DFT results

cubic Pd₂AgSn in Fm-3m
functional: r2SCAN
remark: doubtful: it includes the strain energy of another functional's geometry
energy of formation: -0.37 eV per atom

trigonal PdIr in P-3m1, superlattice period 4 + 4
functional: PBE
energy of formation: 0.07 eV per atom

alpha-ThSi2-type LaSi2 in I41/amd
functional: PBE+D3
remark: doubtful: it includes the strain energy of another functional's geometry
energy of formation: -0.69 eV per atom
measured: formation enthalpy = -0.633 eV/atom (298 K)

rhombohedral Al₂Ga₂SbAs₃ in R3m
functional: r2SCAN
energy of formation: -0.42 eV per atom

tetragonal NaAgTe in P4/nmm
functional: PBE
energy of formation: -0.55 eV per atom

monoclinic Co₂Pd₂GeSi₃ in Pm
functional: SevenNet-0 (machine-learned potential)
energy of formation: -0.55 eV per atom

2H-gallium(III) antimonide
functional: WC
remark: doubtful: it includes the strain energy of another functional's geometry
energy of formation: -0.12 eV per atom
measured: GaSb (F-43m): formation enthalpy = -41.8 kJ/mol (298 K)

trigonal Hf₃Zr₃O₂ in P312, superlattice period 2 + 2
functional: PBE
remark: doubtful: it includes the strain energy of another functional's geometry
energy of formation: -1.38 eV per atom

orthorhombic TaNb₃N₄ in Pmm2
functional: PBE
energy of formation: -1.13 eV per atom

tetragonal LaGdPt₂Bi₂ in P-4m2, superlattice period 1 + 1
functional: PET-OMat-S (machine-learned potential)
energy of formation: -0.99 eV per atom

monoclinic Ga₂AlInO₆ in Pm, superlattice period 2 + 2
functional: SevenNet-l3i5 (machine-learned potential)
energy of formation: -2.00 eV per atom

HfZrO4 in Pc
functional: vdW-DF-cx
energy of formation: -3.74 eV per atom

tetragonal In₂GaAlSb₂As₂ in P-4m2, superlattice period 4 + 4
functional: PET-MAD-S 1.6 (machine-learned potential)
energy of formation: -0.31 eV per atom

InGaAl2AsP2Sb in Pm, 2 + 2 superlattice
functional: LDA
remark: doubtful: it includes the strain energy of another functional's geometry
energy of formation: -0.29 eV per atom

A15 triniobium aluminide
functional: PBEsol
energy of formation: -0.18 eV per atom
measured: formation enthalpy = -77 kJ/mol (powder, 298 K, Knudsen effusion vapour pressure)

orthorhombic Sc₄AlGaN₆ in Pmmn, superlattice period 2 + 2
functional: PBEsol
remark: doubtful: it includes the strain energy of another functional's geometry
energy of formation: -1.56 eV per atom

orthorhombic ScInAlN₃ in Imm2
functional: WC
remark: doubtful: it includes the strain energy of another functional's geometry
energy of formation: -1.16 eV per atom

hexagonal NbMoSe₂S₂ in P-6m2, superlattice period 2 + 2
functional: PBE+D3(BJ)
energy of formation: -0.94 eV per atom

hexagonal molybdenum diboride in P6₃/mmc
functional: PW91
remark: doubtful: it includes the strain energy of another functional's geometry
energy of formation: -0.43 eV per atom
measured: MoB2 (hexagonal, P6/mmm): formation enthalpy = -96.3 kJ/mol (298 K)

InLiO in P4/mmm
functional: PBE
energy of formation: -1.11 eV per atom

hexagonal DyLuIr₆B₄ in P6/mmm, superlattice period 1 + 1
functional: PET-OMat-S (machine-learned potential)
energy of formation: -0.69 eV per atom

tetragonal TiGaAl₂As₄ in P-4m2
functional: r2SCAN
remark: doubtful: it includes the strain energy of another functional's geometry
energy of formation: -0.50 eV per atom

monoclinic ZnCdHg₂S₄ in Pm, superlattice period 2 + 2
functional: PW91
energy of formation: -0.54 eV per atom

rhombohedral TiCrCo₂Sb₂ in R3m
functional: PBE
remark: doubtful
energy of formation: -0.23 eV per atom

monoclinic hafnium(IV) chloride in P2/c
functional: r2SCAN+D3(BJ)
energy of formation: -2.16 eV per atom
measured: formation enthalpy = -2.0525 eV/atom (298 K, chlorination calorimetry)

MoSTe, atomically thin sheet
functional: PBE+D3(BJ)
energy of formation: -0.47 eV per atom

orthorhombic TiVMo in Imma
functional: PBE
remark: doubtful: it includes the strain energy of another functional's geometry
energy of formation: 0.25 eV per atom

M'-yttrium orthotantalate
functional: RPBE
remark: doubtful: it includes the strain energy of another functional's geometry
energy of formation: -3.16 eV per atom
measured: formation enthalpy = -2067 kJ/mol (M' monoclinic, powder, 298 K, oxide melt solution calorimetry with literature oxide enthalpies)

tetragonal LiSbS₂ in P4/mmm
functional: MACE-MPA-0 (machine-learned potential)
energy of formation: -0.63 eV per atom

hexagonal ScInGa₂O₆ in P-6m2, superlattice period 2 + 2
functional: PBE
energy of formation: -2.21 eV per atom

Na2TaNbO6 in R3
functional: PBE
energy of formation: -2.60 eV per atom

orthorhombic MnFeCo₆ in Pmm2, superlattice period 2 + 2
functional: PBE
remark: doubtful
energy of formation: 0.06 eV per atom